Q: What does PET-MAD-S 1.6 (machine-learned potential) give for TiCuAl2 (P-6m2)?
A: The bulk modulus is 100 GPa.

Q: What does DFT (PBEsol) give for GaSb (at 3 GPa)?
A: The bulk modulus is 67 GPa.
In the lab, GaSb (zincblende, F-43m) at ambient pressure shows a bulk modulus of 56.3 GPa.

Task: estimate the PET-OMAD-S (machine-learned potential) result for InAl3P4 (P-4m2).
Answer: bulk modulus 78 GPa

Q: What does DFT (PBEsol) give for TiAl (I4_1/amd)?
A: The bulk modulus is 118 GPa.
As measured, TiAl (γ, P4/mmm) has a bulk modulus of 111 GPa.

Task: estimate the PET-OMAD-S (machine-learned potential) result for half-Heusler LiZnAs (F-43m).
Answer: bulk modulus 58 GPa

Q: What does PET-OMAD-S (machine-learned potential) give for LiPtGa2 (Fm-3m)?
A: The bulk modulus is 111 GPa.

Q: What does DFT (PBEsol) give for D022 NbAl3?
A: The bulk modulus is 134 GPa.

Task: estimate the DFT (PBEsol) result for AlAs.
Answer: bulk modulus 72 GPa
When it is measured, the bulk modulus is 74 GPa (X-ray diffraction in a diamond anvil cell).

Task: estimate the PET-OMAD-S (machine-learned potential) result for tetragonal GeO2.
Answer: bulk modulus 228 GPa
In the lab, it shows a bulk modulus of 247 GPa (powder, diamond-anvil X-ray diffraction).

Q: What does PET-OMAD-S (machine-learned potential) give for CsCl-type TiRu (at 9 GPa)?
A: The bulk modulus is 245 GPa.

Q: What does DFT (PBEsol) give for SiGe3O8 (Immm)?
A: The bulk modulus is 243 GPa.

Task: estimate the PET-OMAD-S (machine-learned potential) result for SrAlSiH (P3m1).
Answer: bulk modulus 52 GPa